Calculated properties

According to DFT-PBEsol, the magnesium tantalum sulfide MgTa2S4 (space group Imm2, orthorhombic) (under 4 GPa pressure) has a volume of 17.3 A^3/atom.
At the DFT (r2SCAN) level, intermetallic MoAu5 (space group P-62m, hexagonal) shows a volume of 17.2 A^3/atom.
At the DFT (r2SCAN) level, NaNbS2 (space group P-6m2) (-1% biaxial strain in the (0001) plane) shows a volume of 17.7 A^3/atom. Experimentally, unstrained NaNbS2 (P63/mmc) has a volume of 17.81 Å³/atom (diffraction).
At the DFT-PBEsol level, C2Ge2TaTi3 (space group Pmm2, orthorhombic) shows a volume of 13.9 A^3/atom.
At the DFT (r2SCAN) level, CdHg3Mg4S2Se6 (space group Cm, monoclinic) shows a volume of 26.9 A^3/atom.
At the SevenNet-l3i5 (machine-learned potential) level, intermetallic Cd4Pd2GaAl (space group P-6m2, hexagonal) (biaxially strained by +2.4% in the (0001) plane) shows a volume of 19.4 A^3/atom.
According to hybrid DFT (HSE06), intermetallic Mn5Ir4 (space group I4/mmm, tetragonal) (under 3 GPa pressure) (remark: not the ground state; doubtful: the cell isn't fully relaxed) has a volume of 14.3 A^3/atom.
At the DFT-PBEsol level, Au2CuGa (space group P4/mmm) shows a volume of 15.2 A^3/atom.
According to EAM (force field), intermetallic NiPtAu2Ag4 (space group Pm, monoclinic) (biaxially strained by -1.5% in the (001) plane) has a volume of 15.7 A^3/atom.
According to MACE-MPA-0 (machine-learned potential), TaW5Mo (space group Fmm2) (-4.5% biaxial strain in the (001) plane) has a volume of 15.6 A^3/atom.
According to MACE-MPA-0 (machine-learned potential), Al2AsP (space group P3m1, trigonal) has a volume of 22.1 A^3/atom.
According to DFT (r2SCAN), CdP2Si chalcopyrite has a volume of 21.2 A^3/atom.
According to LAK, PNbO4 (space group C2/c) has a volume of 14.8 A^3/atom.
According to PET-OMAD-S+D3(BJ) (machine-learned potential), BiKSSe (space group R3m, rhombohedral) (R3m configuration, 33% heteroatomic pairs) has a volume of 26.8 A^3/atom.
According to PET-OMat-S (machine-learned potential), intermetallic Sc2Ru3Co (space group R-3m, rhombohedral) (+1% uniaxial deformation along [0001]) has a volume of 15.7 A^3/atom.
At the SevenNet-l3i5 (machine-learned potential) level, the yttrium lead carbide Y2PbC (space group P63/mmc, hexagonal) shows a volume of 23.0 A^3/atom.
According to MACE-MPA-0 (machine-learned potential), the lead magnesium sulfide Pb3MgS4 (space group P4/mmm, tetragonal) (biaxially strained by +1% in the (001) plane) has a volume of 25.7 A^3/atom.
According to MACE-MPA-0 (machine-learned potential), the gold silicide Au4Si (space group P4/nmm, tetragonal) has a volume of 18.3 A^3/atom.
According to DFT (r2SCAN), CuHgLiS4Si (space group I-4, tetragonal) has a volume of 19.8 A^3/atom.
At the DFT-PBEsol level, Br4CsF2TlV (space group I-4m2, tetragonal) shows a volume of 28.9 A^3/atom.
At the MACE-MPA-0 (machine-learned potential) level, intermetallic Ta7Pt6 (space group R-3m, rhombohedral) (-1.5% uniaxial deformation along [11-20]) shows a volume of 16.7 A^3/atom.
At the DFT-PBEsol level, RbTlSc2Se4 (space group P-6m2) shows a volume of 25.7 A^3/atom.
At the DFT (r2SCAN) level, intermetallic BaCaMg2Bi4 (space group Imma, orthorhombic) shows a volume of 32.6 A^3/atom.
At the DFT-PBEsol level, intermetallic Ta4V5 (space group I4/mmm, tetragonal) shows a volume of 15.1 A^3/atom.